DFT results

1. MgI2·8H2O (Cmce): r2SCAN+rVV10 shifted to the HSE06 gap direct absorption edge (α = 1 μm⁻¹) 5.18 eV, calculated excess of the optical onset over the energy gap 0.14 eV, direct absorption edge (α = 10 μm⁻¹) 5.82 eV, direct-transition absorption coefficient α(589 nm) 0.00 per μm, ideal solar cell efficiency for a 0.5 μm thick absorber with direct absorption only 0.0 %
2. tetragonal MgBeSi2As4 (No. 82): GW (G₀W₀@r2SCAN) calculated minimum direct band gap 2.07 eV, quasiparticle residue at the top of the valence band 0.78, quasi-particle pole strength at the conduction band bottom 0.79, calculated SOC-corrected band gap 1.98 eV, calculated lowest direct energy gap with spin–orbit effects 1.98 eV
3. monoclinic NiRu2Ir6 (No. 12): r2SCAN g(E_F) 0.87 per eV per atom
4. orthorhombic LiMnO4 (No. 63): r2SCAN CBM effective mass 1.70 mₑ
5. orthorhombic CrAu14Zn (No. 38): r2SCAN Drude plasma frequency 5.71 eV, RMS Fermi velocity 8.89 ×10⁵ m/s, ρλ 14.7 ×10⁻¹⁶ Ω m², smallest intraband plasma frequency 5.09 eV, highest plasma frequency ω_p in any direction 6.45 eV, ρλ along the most favorable axis 11.9 ×10⁻¹⁶ Ω m²
6. tetragonal BaGa2Po4 (No. 97): r2SCAN+rVV10 number of 6p electrons per polonium atom in filled states 4.5, centroid of the occupied Po 6p PDOS (E_VBM = 0) -2.00 eV
7. monoclinic Li2Ag2MgF6 (No. 12): r2SCAN shifted to the HSE06 gap direct absorption edge (α = 1 μm⁻¹) 4.86 eV, calculated excess of the optical onset over the energy gap 0.72 eV, direct absorption edge (α = 10 μm⁻¹) 6.55 eV, direct-transition absorption coefficient α(589 nm) 0.00 per μm, ideal solar cell efficiency for a 0.5 μm thick absorber with direct absorption only 0.0 %
8. rhombohedral TiSb(PO4)3 (No. 161): r2SCAN+SOC SOC-induced valence-band spin splitting 0.00 meV, conduction-band spin splitting Δ_c 0.00 meV
9. tetragonal Li2CePrO2Te2 (No. 99): r2SCAN electron DOS mass m_de 9.1 mₑ, 300 K effective density of conduction-band states N_C 6.8e+20 cm⁻³, energy offset of the next same-spin conduction band 0.00 eV, valence-band density-of-states effective mass 18 mₑ, N_V (300 K) 1.9e+21 cm⁻³, energy separation to the next valence band of the same spin 0.01 eV
10. Mn3Ru4Ga (Pmmm): r2SCAN unscreened intraband plasma energy 3.96 eV, minimum unscreened ħω_p over polarizations 3.23 eV, energy of the lowest plasmon mode 18.91 eV, fraction of incident sunlight absorbed by an opaque specimen 38 %, visible transmittance T_vis at a film thickness of 10 nm 16 %, hyperbolic window width 0.00 eV
11. orthorhombic TaFeCo (No. 74): r2SCAN slope of ln(magnetic moment) vs. ln(volume) 1.94, K 183 GPa
12. orthorhombic Y2CoPdAl4 (No. 38): r2SCAN small-sphere absorption in water over the 400–700 nm range 18 μm²/μm³, small-sphere absorption in water over the 700–1350 nm range 5.6 μm²/μm³
13. orthorhombic La11Mg9Pd4 (No. 65): r2SCAN mean Bader atomic volume of lanthanum 29.4 Å3, mean Bader atomic volume of magnesium 25.7 Å3, mean Bader atomic volume of palladium 34.4 Å3
14. monoclinic NaCa2AcS4 (No. 10): r2SCAN+rVV10 EFG tensor eigenvalue V_zz for Na -0.145 ×10²¹ V/m², EFG asymmetry (Na) 0.74, magnitude of C_Q(Na) 0.365 MHz, highest NQR transition frequency for Na 0.198 MHz, EFG tensor eigenvalue V_zz for Ac -13.7 ×10²¹ V/m², EFG asymmetry (Ac) 0.21
15. trigonal Pb2CdI6 (No. 162): r2SCAN+SOC r2SCAN band gap with spin-orbit coupling 2.21 eV
16. monoclinic C4H4N4O2Zn (No. 14): r2SCAN+rVV10 c-axis hole effective mass 1.5 mₑ, hole effective mass perpendicular to the bc plane 7.1 mₑ, hole effective mass along b 7.7 mₑ
17. perovskite-type RbNbO3 (No. 38): r2SCAN atomic volume 13.8 Å^3/atom [experiment: volume = 13.63 Å³/atom (300 K, diffraction)]
18. monoclinic PbCl4 (No. 15): HSE06 calculated band gap 2.94 eV
19. trigonal TaNb3C2As2 (No. 156): r2SCAN DOS at E_F with SOC 0.33 per eV per atom
20. monoclinic InTe5 (No. 8): r2SCAN+rVV10 atomic volume 31.3 Å^3/atom
21. cubic Ba2NiTaO6 (No. 225): r2SCAN+U B/G 1.95, longitudinal acoustic velocity 5.46 km/s, transverse wave speed c_T 3.01 km/s, average elastic wave velocity v_m 3.36 km/s, θ_D 424 K, κ_L,min 1.1 W m⁻¹ K⁻¹
22. tetragonal Sc2TeO6 (No. 136): r2SCAN band gap pressure coefficient 22.0 meV/GPa, calculated dE_g/d ln V -4.12 eV, calculated volume deformation potential of the minimum direct band gap -4.12 eV, K 188 GPa
23. tetragonal SrMnSn (No. 129): r2SCAN E_above_hull 0.0 meV per atom, energy of cohesion 3.30 eV per atom, D_calc 5.15 g/cm3, spin-orbit-corrected formation energy per atom -0.544 eV per atom
24. hexagonal CaAuIn (No. 187): r2SCAN ε_2 at 3 eV excluding the intraband (Drude) term 8.0, ε_2 at 5 eV excluding the intraband (Drude) term 6.7